Simulation summary

Within DFT (PBEsol), BiCuO₂ (P2₁/m, No. 11) (remark: doubtful) is found to have a static dielectric constant of 25.7. Within DFT (PBEsol), HfLi₄S₄ (I4̄2m, No. 121) is found to have a static dielectric constant of 6.7. Within DFT (PBEsol), O₈Si₃Ti (Cmmm, No. 65) is found to have a static dielectric constant of 22.7. NaS₂Sc (R3̄m, No. 166) (+3% strain along [112̄0], no Poisson relaxation) was studied in DFT (PBEsol), where its static dielectric constant equals 16.6. GeO₆Si₂ (C2, No. 5) was studied in DFT (PBEsol), where its static dielectric constant equals 5.2. Within DFT (r2SCAN), MgZn2O3 (P3m1) (+2.4% uniaxial strain along [11-20]) is found to have a static dielectric constant of 7.9. Within BLYP, Hg₃PbS₄ (P4̄3m, No. 215) (remark: doubtful) is found to have a static dielectric constant of 21.5. Within DFT (PBEsol), CsH (Pm3̄m, No. 221) ((111) biaxial strain, ε = +2%) is found to have a static dielectric constant of 15.3. Within r²SCAN+D4, α-Li₃N ((0001) biaxial strain, ε = +1%) is found to have a static dielectric constant of 10.1. When unstrained Li3N (P6/mmm) is measured, the static permittivity is 6 (along c, infrared reflectivity). C₂MgN₄Sn (R3̄m, No. 166) was studied in DFT (PBEsol), where its static dielectric constant equals 33.3. Within DFT (PBEsol), AgAlGeSe4 (I-4) is found to have a static dielectric constant of 11.2. BaCaO₈Y₄ (F4̄3m, No. 216) was studied in DFT (PBEsol), where its static dielectric constant equals 14.4.